Within PET-MAD-S 1.6 (machine-learned potential), MgSn3PbSe5 (space group Cm) is found to have a volume per atom of 26.8 Å³ per atom. Within MACE-MPA-0 (machine-learned potential), Ni6Al5Sn (space group Cmmm) is found to have a volume per atom of 12.6 Å³ per atom. Within SevenNet-l3i5 (machine-learned potential), Ta3TiRh4Cu16 (space group P-43m) (under 8 GPa) is found to have a volume per atom of 12.4 Å³ per atom. Cu2Ga3Sn (space group Cmmm) was studied in HSE06, where its volume per atom equals 17.2 Å³ per atom. Experiment gives C5H13O3P (P21/c) at ambient pressure a volume of 8.98 Å³/atom (100 K, diffraction). C5H13O3P (space group P21/c) (at 2 GPa) was studied in SevenNet-0+D3(BJ) (machine-learned potential), where its volume per atom equals 7.7 Å³ per atom. As measured, unstrained VPt3 (I4/mmm) has a volume of 14.58 Å³/atom (diffraction). Within SevenNet-0 (machine-learned potential), D022 VPt3 (space group I4/mmm) ((001) in-plane biaxial strain of -1.2%) is found to have a volume per atom of 14.9 Å³ per atom. Within HSE06, RbFeO6I (space group P312) (under 5 GPa) is found to have a volume per atom of 14.3 Å³ per atom. In2GaAlP4 (space group R3m) ((0001) in-plane biaxial strain of -1.6%) was studied in PET-OMAD-S (machine-learned potential), where its volume per atom equals 22.3 Å³ per atom. Within GFN1-xTB (tight binding), In3AlNAs3 (space group P3m1) ((0001) in-plane biaxial strain of -1.2%) is found to have a volume per atom of 22.4 Å³ per atom. Within PET-OMat-S (machine-learned potential), Fe2Pt2PdNi2 (space group C2/m) (-0.5% uniaxial strain along [001]) is found to have a volume per atom of 12.8 Å³ per atom. Within PET-OMAD-S (machine-learned potential), WLi6 (space group Fm-3m) is found to have a volume per atom of 18.0 Å³ per atom. Experiment gives C4H4N8 (P21/c) a volume of 10.18 Å³/atom (100 K, diffraction). Within r²SCAN+D4, C4H4N8 (space group P21/c) is found to have a volume per atom of 10.2 Å³ per atom. Within r2SCAN, Ag4TeO4S (space group P213) (under 10 GPa) is found to have a volume per atom of 14.6 Å³ per atom. LaAuGa2Al4 (space group P4/mmm) was studied in r2SCAN, where its volume per atom equals 19.5 Å³ per atom. ScMnCu2 (space group P4/mmm) was studied in PBEsol, where its volume per atom equals 13.7 Å³ per atom. When unstrained Mo5Si3 (I4/mcm) is measured, the volume is 14.17 Å³/atom (diffraction). Within PBEsol, tetragonal Mo5Si3 (space group I4/mcm) (-0.75% uniaxial strain along [110]) is found to have a volume per atom of 14.0 Å³ per atom. Experimentally, Cd2SnO4 (Pbam) has a volume of 12.51 Å³/atom (diffraction). Within PBEsol, Cd2SnO4 (space group Fddd) is found to have a volume per atom of 14.3 Å³ per atom. ZrNi5Ag2 (space group I4/mmm) was studied in PBEsol, where its volume per atom equals 13.0 Å³ per atom. Within PBEsol, Ru4NiCu3Al8 (space group Amm2) ((010) in-plane biaxial strain of -1%) is found to have a volume per atom of 12.8 Å³ per atom. Measurements on C8H6BrN3O2 (P-1) at ambient pressure find a volume of 11.27 Å³/atom (298 K, diffraction). C8H6BrN3O2 (space group P-1) (under 4 GPa) was studied in rVV10, where its volume per atom equals 9.1 Å³ per atom. Within PBEsol, Ta15Co (space group Cmmm) is found to have a volume per atom of 17.2 Å³ per atom. Co3Fe (space group P63/mmc) was studied in AM05, where its volume per atom equals 10.5 Å³ per atom. Within HISS, Nb3Mo2Cu (space group P4/mmm) is found to have a volume per atom of 16.0 Å³ per atom. Within PBEsol, Ba2PtCu (space group R3m) is found to have a volume per atom of 34.9 Å³ per atom.